Calculated properties

In experiments on LiZnP (F-43m), the volume is 16.08 Å³/atom (diffraction).
Task: estimate the r²SCAN result for LiZnP in F-43m.
Answer: V/N 15.5 A^3/atom

In the lab, ZnTa2O6 (Pbcn) shows a volume of 11.32 Å³/atom (diffraction).
Q: What does DFT-LDA give for ZnTa2O6 in P42/mnm?
A: The V/N is 11.1 A^3/atom.

Q: What does optB88-vdW give for Na3Sn2ClF6 in R-3c?
A: The V/N is 17.1 A^3/atom.

Task: estimate the SCAN result for Cr2GeC MAX phase in P63/mmc.
Answer: V/N 11.8 A^3/atom

Experimentally, LiBO2 (P21/c) has a volume of 9.26 Å³/atom (diffraction).
Q: What does vdW-DF2 give for LiBO2 in P21/c?
A: The V/N is 9.8 A^3/atom.

When EuF3 (Pnma) is measured, the volume is 12.74 Å³/atom (diffraction).
Q: What does optB88-vdW give for orthorhombic EuF3?
A: The V/N is 12.9 A^3/atom.

As measured, Co2MnSi (Fm-3m) has a volume of 11.09 Å³/atom (diffraction).
Q: What does optB88-vdW give for L21 Co2MnSi?
A: The V/N is 11.1 A^3/atom.

In the lab, BaZnOS (Cmcm) shows a volume of 19.47 Å³/atom (240 K, diffraction).
Q: What does SCAN give for BaZnOS in Cmcm?
A: The V/N is 19.4 A^3/atom.

Q: What does SCAN give for filled skutterudite LaRu4Sb12?
A: The V/N is 23.5 A^3/atom.

Measurements on Ba3Ta2Se9 (P21/c) find a volume of 28.37 Å³/atom (273 K, diffraction).
Task: estimate the revPBE+D3 result for Ba3Ta2Se9 in P2_1/c.
Answer: V/N 27.4 A^3/atom

Experiment gives Sr4V2O4(Se2O5)(SeO3)4 (Fdd2) a volume of 14.90 Å³/atom (296 K, diffraction).
Q: What does vdW-DF2 give for Sr4V2O4(Se2O5)(SeO3)4 in Fdd2?
A: The V/N is 16.1 A^3/atom.

Experiment gives SrFe12O19 (P63/mmc) a volume of 10.81 Å³/atom (293 K, diffraction).
Task: estimate the HSE result for SrFe12O19 in P6_3/mmc.
Answer: V/N 10.8 A^3/atom

Q: What does PBE+D3 give for chalcopyrite LiGaTe2 in I-42d?
A: The V/N is 28.9 A^3/atom.

In experiments on WO3 (P21/c), the volume is 13.24 Å³/atom (diffraction).
Task: estimate the r²SCANh result for γ-WO3.
Answer: V/N 13.4 A^3/atom

In experiments on SbO2 (Pna21), the volume is 12.90 Å³/atom (diffraction).
Task: estimate the HSE06+D3 result for cervantite (SbO2).
Answer: V/N 12.6 A^3/atom

Experimentally, La10OSe14 (I41/acd) has a volume of 26.70 Å³/atom (293 K, diffraction).
Task: estimate the revPBE+D3 result for La10OSe14 in I4_1/acd.
Answer: V/N 25.8 A^3/atom